Calculated properties

We ran r²SCAN-L on bct tin (I4/mmm, #139) and found that its volume is 27.7 Å³ per atom. When it is measured, the volume is 29.51 Å³/atom (diffraction). We ran GGA-PBEsol on monoclinic BiCs2SbTe4 (Pm, #6) (superlattice period 2 + 2) and found that its volume is 39.0 Å³ per atom.